DFT results

* Th3OsTe2 (space group C2/m), (10-1) surface: r2SCAN+rVV10 specific surface energy 0.98 J/m2
* β-Zr$_2$N$_2$S: QSGW with the vertex vertex-corrected QSGW band gap 1.78 eV, minimum direct band gap from QSGW with vertex corrections 2.96 eV [expt.: Zr2N2S (P63/mmc): optical gap 2.9 eV (film, nanostructure, 99 nm, ellipsometry)]
* Ga$_5$As$_3$Te$_3$ (space group Cm), neutral Ga vacancy: DFT (r2SCAN) change in total supercell magnetisation on introducing a vacancy 0.00 μ_B
* Sr$_2$PdIn$_3$ (11-2) surface (space group Cm): DFT (r2SCAN) specific surface energy 0.71 J/m2
* FeCo$_2$ (103) surface (space group I4/mmm), slab: large: RPBE adsorption energy of COOH calculated with the RPBE functional -0.76 eV, adsorption energy of HCOO calculated with the RPBE functional -1.34 eV, ΔE_COOH* − ΔE_HCOO* calculated with RPBE 0.584 eV
* In$_2$TeS$_2$ (space group I4$_1$md): hybrid DFT (HSE06) theoretical direct band gap 2.51 eV
* Zn$_{16}$GeSi$_{16}$Sb$_{31}$ (31-1) surface (space group C2): DFT (r2SCAN) specific surface energy 0.67 J/m2
* Fe$_6$GaB$_2$ (space group Immm), Cl at an interstitial site: DFT (r2SCAN) interstitial chlorine binding energy -3.95 eV, V(host + one Cl atom) − V(host) 23.5 Å³, M$_{tot}$(host cell + one Cl atom) − M$_{tot}$(host cell) 0.82 μ_B
* R-Nb$_2$O$_5$ (001) surface: DFT (r2SCAN) specific surface energy 0.62 J/m2
* Hf$_2$Zr$_3$N$_4$ (10-13) surface (space group P-3m1): RPBE (remark: on (10−13)) activation barrier E$_a$ for dissociating gaseous CO on the surface, calculated with the RPBE functional 0.00 eV
* NaSr$_8$Cu$_{15}$O$_{16}$ (space group C2/m): hybrid DFT (HSE06) net magnetic moment μ 0.00 μ_B/atom
* Ba3Sc2O6 (space group I4/mmm): r2SCAN, for its lowest face surface energy 0.56 J/m2, surface IP 4.01 eV
* Zn$_8$PdAl$_{15}$O$_{32}$ (space group C2/m): r2SCANh D$_{calc}$ 4.84 g/cm³, ΔE vs. competing phases 12 meV atom⁻¹
* RhPd$_{23}$Sb$_{12}$Te$_{12}$ (space group R3): DFT (r2SCAN) elastic shear modulus 27 GPa, elastic modulus 76 GPa
* AgBiPtS$_2$ (111) surface (space group Cmc2$_1$): DFT (r2SCAN) specific surface energy 0.42 J/m2
* LaZnGeO (space group P4/nmm): DFT (r2SCAN) V/N 19.1 A^3/atom